Computed values

Formula, Space group, System, measured, Theory, Remark, Result
rock-salt BaS, "Fm-3m, No. 225", "(001) biaxial strain, ε = +0.5%", -, DFT (r2SCAN), doubtful, mean electron mass 0.44 electron masses
tetragonal MnFePt6, "P4/mmm, No. 123", -, -, DFT (PBEsol), -, density 18.42 g/cm³; mean distance to the nearest neighbour 2.720 Å; lattice constant a 5.460 Å; lattice constant c 3.873 Å; mean distance from the Pt site to its 12 nearest neighbours 2.733 Å
hexagonal LaMn2Li3, "P6/mmm, No. 191", "ε_[1-100] = +2.4%, uniaxial", -, DFT (PBE), -, net moment 0.0 μB per atom
tetragonal CrTiHfN3, "I4mm, No. 107", -, -, DFT (PBEsol), -, density of states within about 0.2 eV of the Fermi level 0.356 states/eV per atom; spin polarisation near the Fermi level -9.47 %; largest spin moment on one atom 2.216 μB
tetragonal CdSbAlS4, "I-4, No. 82", -, -, HSE06@PBE, -, calculated band gap 1.4 eV
trigonal Cd3Hf2SnO9, "P3m1, No. 156", -, -, DFT (r2SCAN), doubtful: it includes the strain energy of another functional's geometry, energy of formation -2.2 eV per atom
C14 TiMn2, -, "uniaxial strain ∥ [1-100]: +3%, transverse dimensions constant", -, DFT (PBEsol), -, mean distance to the nearest neighbour 2.449 Å; shortest distance from Ti to its first shell of neighbours 2.742 Å; longest distance from Ti to its first shell of neighbours 2.925 Å
tetragonal MnZn3, "P4/mmm, No. 123", "(100) biaxial strain, ε = +1.5%", unstrained MnZn3 (Pm-3m): volume = 14.38 Å³/atom (diffraction), DFT (PBE), -, volume 14 Å³ per atom
tetragonal Sr2TiSnO6, "I4/m, No. 87", -, -, PBE0, -, calculated band gap 5.4 eV
double perovskite Ca2CoReO6, -, -, -, DFT (r2SCAN), -, net moment 0.2 μB per atom
tetragonal Cu2InGaSe4, "I-4, No. 82", "(110)-plane biaxial strain: +1.5%, cell clamped out of plane", -, PET-OMAD-S+D3(BJ) (machine-learned potential), -, "energy relative to the unstrained cell 4.805 meV/atom; mean in-plane stress, positive in tension 2.235 GPa"
WVS2Te2, -, "nanosheet, -1.5% equibiaxial in-plane strain", -, DFT (r2SCAN), -, net moment 0.1 μB per atom
orthorhombic TaNb2C3, "Immm, No. 71", -, -, PET-MAD-S 1.6 (machine-learned potential), -, energy of formation -0.7 eV per atom
In2B2PBi3, Pmm2, -, -, DFT (PBEsol), -, density 7.341 g/cm³; mean distance to the nearest neighbour 2.335 Å; lattice constant a 3.716 Å; lattice constant b 6.918 Å; lattice constant c 8.001 Å; mean distance from the B site to its first shell of neighbours 1.874 Å
tetragonal Ba3HfZr2O9, "P4/mmm, No. 123", -, -, MACE-MPA-0 (machine-learned potential), -, volume 15 Å³ per atom
C16 Zr2Fe, -, -, -, DFT (PBEsol), -, energy of formation -0.2 eV per atom
MgZn2O3, Imm2, +3% biaxial strain in the (001) plane, -, SevenNet-l3i5 (machine-learned potential), -, "energy relative to the unstrained cell 6.006 meV/atom; mean in-plane stress, positive in tension 2.500 GPa"
trigonal Sn3SrNb2O9, "P-3m1, No. 164", -, -, DFT (PBEsol), doubtful, mean electron mass 0.43 electron masses
CdI2, -, "nanosheet, +2% equibiaxial in-plane strain", -, HSE06@PBE, -, ionization potential 7.1 eV
ZrSi2O6, C222, -, -, DFT (r2SCAN), -, mean electron mass 0.60 electron masses
orthorhombic WMoO6, "Pmm2, No. 25", "ε_[001] = +1.5%, uniaxial", -, HSE06@PBE, -, calculated smallest direct gap 2.309 eV
wurtzite ZnO, -, -, band gap = 3.4 eV (298 K), GW (G0W0@PBEsol), -, calculated band gap 2.0 eV
L12 PtNi3, "Pm-3m, No. 221", -, -, DFT (PBE), -, bulk modulus 204 GPa
hexagonal BN, -, "ε_[1-100] = -0.8%, uniaxial", -, GFN1-xTB (tight binding), -, mean electron mass 0.71 electron masses
orthorhombic CdZnO2, "Pmc21, No. 26", -, -, MACE-MPA-0 (machine-learned potential), -, energy of formation -1.3 eV per atom
orthorhombic Mg3CdN2I2, "Cmm2, No. 35", -, -, DFT (PBEsol), -, energy of formation -0.6 eV per atom
tetragonal Zr2CB, "P4/mmm, No. 123", at the lattice parameters of Zr2CN, -, DFT (PBEsol), -, elastic constant C13 123.4 GPa; elastic constant C33 601.3 GPa; elastic constant C44 114.7 GPa; Poisson's ratio (Hill average) 0.270; longitudinal speed of sound in a polycrystal 8.380 km/s; transverse speed of sound in a polycrystal 4.704 km/s
rutile GeO2, P42/mnm, -0.5% biaxial strain in the (001) plane, -, rigid-ion Morse (force field), -, "energy relative to the unstrained cell 0.748 meV/atom; mean in-plane stress, positive in tension -2.579 GPa"
gray selenium (Se), -, -, "highest zone-centre phonon = 237 cm⁻¹ (trigonal, A1 Raman)", PBE+D3, without LO-TO splitting, top optical phonon 207 cm⁻¹
Ge2PBr, -, nanosheet, -, DFT (r2SCAN), "doubtful: the k-points may have missed a band edge, or a crossing of bands", electron affinity 4.2 eV
trigonal CrCuSeTe, "P3m1, No. 156", -, -, DFT (PBE), -, calculated band gap 0.0 eV
tetragonal NdLiOS, "P4/nmm, No. 129", -, -, DFT (PBEsol), -, energy of formation -2.4 eV per atom